First-principles data

Q: What does PBEsol+SOC give for a neutral La vacancy in RbK2LaBr6 (R3, rhombohedral) (40-atom simulation cell)?
A: The total spin moment per cell is 2.953 Bohr magnetons, the largest local spin magnetic moment μ_spin is 0.350 Bohr magnetons and the maximum magnitude of the site-projected orbital moment is 0.013 Bohr magnetons.

Task: estimate the DFT-PBEsol result for Ba3PbTi2Nb2O12 (I4mm, tetragonal).
Answer: DOS near E_F (about ±0.4 eV) 0.220 states/eV per atom and mixing energy relative to Pb2TiNbO6 and Ba2TiNbO6 in the P4/mmm structure -3.924 meV/atom

Task: estimate the vdW-DF3-opt1 result for Au replacing Ti in L12 TiPd3 (Pm-3m, cubic) (1-in-8 replacement) (remark: doubtful).
Answer: ΔE_sub 1.73 eV

Task: estimate the DFT-r2SCAN result for Pd replacing Cu in SrCuTaS4 (P2_1/m, monoclinic) (1-in-4 replacement).
Answer: ΔE_sub 0.76 eV

Q: What does DFT-HSE06 give for the (110) surface of CsInBr3 (Fm-3m) (8.0 Å film)?
A: The mean nearest-neighbour distance is 2.915 angstrom, the film thickness (nucleus to nucleus) is 7.108 angstrom and the minimum interatomic distance is 2.593 angstrom.

Q: What does DFT-r2SCAN give for a neutral In-on-Nb antisite defect in indium niobate (Pnc2, orthorhombic) (24-atom supercell, elemental reference states)?
A: The formation energy E_f is 8.56 eV.

Q: What does HISS give for a (10-10)-oriented trigonal lithium hexafluorozirconate surface (12.9 Å thick layer) (remark: doubtful: it includes the strain energy of another functional's geometry)?
A: The surface energy γ is 0.28 J m-2.

Q: What does DFT-HSE06 give for a (110)-oriented Ru2Co2CuAl5 surface (P4/mmm, tetragonal) (6.3 Å thick layer)?
A: The theoretical energy band gap is 0.00 eV.

Q: What does DFT-HSE06 give for Ca3RhIn3Ge2 (P-62m, hexagonal) (remark: doubtful: it includes the strain energy of another functional's geometry)?
A: The formation enthalpy is -0.62 eV per atom.

Task: estimate the DFT-PBEsol result for a (0001)-cut slab of Li2NiO2 (~10 Å thick, outermost Li replaced by Ag).
Answer: vacuum work function 4.87 eV

Q: What does DFT-r2SCAN give for Pt replacing Pd (site 1 of 2) in MgPd2Cu (I4/mmm, tetragonal) (1-in-16 replacement)?
A: The a-axis length is 4.240 angstrom, the c-axis length is 12.64 angstrom, the avg. dopant–NN distance (8 neighbors) is 2.641 angstrom and the change in cell volume per atom is 0.006 %.

Task: estimate the mBEEF result for a neutral Ti-on-Ir antisite in TiIrSi (Pnma) (24-atom cell, from the pure elements) (remark: doubtful: it includes the strain energy of another functional's geometry).
Answer: formation energy E_f 1.48 eV

Q: What does r²SCAN+rVV10 give for a neutral S vacancy in manganese(II) fluorosulfate (P-3, trigonal) (33-atom supercell, elemental reference states) (remark: doubtful)?
A: The formation energy E_f is 10.20 eV.

Q: What does r²SCAN-L give for CoFe (R-3m, rhombohedral)?
A: The net spin moment is 2.27 μB per atom.
When CoFe (Pm-3m) is measured, the net moment is 2.42 μB/atom (at room temperature, by vibrating sample magnetometry, on an annealed powder).

Q: What does rev-vdW-DF2 give for an atomically thin sheet of ordered Hf0.75Ti0.25Te2 (R-3m, rhombohedral) (2 ML) (remark: doubtful)?
A: The DOS near E_F (about ±0.2 eV) is 0.253 states/eV per atom.

Q: What does optB88-vdW give for Mo3S5Se (P3m1, trigonal)?
A: The theoretical largest energy gap near the Fermi level is 0.641 eV and the theoretical electronic gap between occupied and empty levels is 0.641 eV.